Calculated properties

formula  space group  system  method  remark  result  expt.
chalcopyrite ZnSnAs2  I-42d  -0.5% biaxial strain in the (001) plane  optPBE-vdW  -  volume 26.6 Å³/atom  unstrained ZnSnAs2 (I-42d): volume = 25.04 Å³/atom (diffraction)
AlIn3Te4  I422  -  r²SCAN  -  density 5.705 g/cm³; mean distance to the nearest neighbour 3.016 Å; lattice constant a 8.473 Å; lattice constant c 7.150 Å; mean distance from In to its 4 nearest neighbours 3.079 Å; mean distance from Al to its 4 nearest neighbours 3.577 Å  -
Ag2CaPbBr6  R3  -  GGA-PBEsol  -  highest zone-centre vibration of the computed cell 177.4 cm⁻¹  -
monoclinic ordered AcLuTe2.5S0.5  Cm, no. 8  (010)-plane biaxial strain: -0.8%  GGA-PBEsol  -  lowest optical phonon at the zone centre (negative if imaginary) 39.12 cm⁻¹  -
tetragonal BaCaTiSe4  P4/nbm, no. 125  -  r²SCAN  -  density 3.662 g/cm³; mean distance to the nearest neighbour 2.610 Å; lattice constant a 8.231 Å; lattice constant c 7.244 Å; mean distance from the Ca site to its 4 nearest neighbours 2.845 Å  -
AlB2-type TiB2  P6/mmm  -2.25% uniaxial strain along [11-20]  r²SCAN  -  volume 8.4 Å³/atom  unstrained TiB2 (P6/mmm): volume = 8.55 Å³/atom (diffraction)
monoclinic ordered Rb1.25K0.75S  Pm, no. 6  -  PET-MAD-S 1.6 (machine-learned potential)  -  shear modulus (Hill average) 6.98 GPa; Young's modulus (Hill average) 18.56 GPa; Poisson's ratio (Hill average) 0.329; longitudinal speed of sound in a polycrystal 3.134 km/s; transverse speed of sound in a polycrystal 1.582 km/s; elastic Debye temperature 164.0 K  -
tetragonal B2NP  P-4m2, no. 115  at 2 GPa  HSE  -  calculated smallest direct gap 1.291 eV  -
orthorhombic gallium tantalate  Cmmm, no. 65  -  GW (G0W0@PBE)  -  calculated band gap 3.46 eV  GaTaO4 (P2/c): band gap = 4.61 eV (powder, diffuse reflectance)
rhombohedral SrIn2P2  R-3m, no. 166  -  r²SCAN  -  lowest optical phonon at the zone centre (negative if imaginary) 63.09 cm⁻¹; mean lattice thermal conductivity at 300 K 8.107 W/(m K); lattice thermal conductivity across the c axis at 300 K 8.558 W/(m K); lattice thermal conductivity along the c axis at 300 K 7.204 W/(m K); mean lattice thermal conductivity at 300 K with a single isotope of each element 8.136 W/(m K)  -
hexagonal Ti4AlSiN2  P-6m2, no. 187  -  v2-sregTM  -  calculated band gap 0.00 eV  -
cubic NaMgIrH6  F-43m, no. 216  -  MACE-MPA-0 (machine-learned potential)  without LO-TO splitting  highest zone-center phonon 2082 cm-1  -